First-principles data

Cs2PdS2 (Immm)
functional: LAK
harmonic average of the effective mass of holes over crystal directions: 1.297 m_e

Ga2CuAgTe3Se (Pc)
functional: DFT-LDA
computed energy gap: 0.00 eV

AlV2 (Cmcm)
functional: r²SCAN
lowest zone-center optical phonon frequency (negative if imaginary): 164.9 1/cm

MnBa2O3 (P-3m1)
functional: optB86b-vdW
computed energy gap: 0.71 eV

C10H10Cl4N2Pt (C2/m), at 6 GPa
functional: HSE06+D3(BJ)
remark: doubtful
harmonic average of the effective mass of holes over crystal directions: 2.834 m_e

MoV2O8 (C2/m), P = 6 GPa
functional: GGA-PBEsol
V/N: 12.0 Å³/atom
measured: MoV2O8 (Cmm2) at ambient pressure: volume = 13.18 Å³/atom (diffraction)

Zn3P2O8 (P-1), -2.25% strain applied along the [010] axis
functional: GGA-PBEsol
harmonic average of the effective mass of holes over crystal directions: 1.733 m_e
strain energy Es: 1.197 meV per atom
uniaxial stress (+ tensile, − compressive): -1.469 GPa

Zr2FeIr2CoAl2 (P-4m2), on the lattice of Ti2FeIr2CoAl2
functional: r²SCAN
mean density of states in a window of roughly ±0.2 eV centred on EF: 0.141 states/eV per atom
DOS spin polarization near EF: 74.84 %
maximum spin magnetic moment on a single atom: 1.196 Bohr magnetons

Al3PAsSb (P3m1)
functional: r²SCAN
harmonic average of the effective mass of holes over crystal directions: 0.293 m_e

TaZr3C2N2 (R-3m)
functional: r²SCAN
formation energy per atom: -1.49 eV per atom

PtS (P6_3mc)
functional: GGA-PBEsol
formation energy per atom: -0.04 eV per atom
measured: PtS (P42/mmc): formation enthalpy = -19.7 kcal/mol (298 K)

Si3Ge4 (C2/m), P = 4 GPa
functional: GFN1-xTB (tight binding)
remark: doubtful: the gap is so narrow that the bands may be inverted
CBM effective mass: 0.31 m_e

MoTa2S5Se (Cm), +4.5% [100]/[010] shear strain
functional: rVV10
mean density of states in a window of roughly ±0.2 eV centred on EF: 0.659 states/eV per atom
strain energy Es: 7.952 meV per atom
τ: 2.845 GPa

In3Ti2Hf3 (Immm)
functional: SOGGA
remark: doubtful: it includes the strain energy of another functional's geometry
formation energy per atom: -0.20 eV per atom

Cu6LuN8 (Fm-3m), lattice fixed to that of LuCu6O8
functional: HSE
computed energy gap: 0.00 eV

SnGe12Si (R3m), P = 2 GPa
functional: GGA-PBEsol
V/N: 22.7 Å³/atom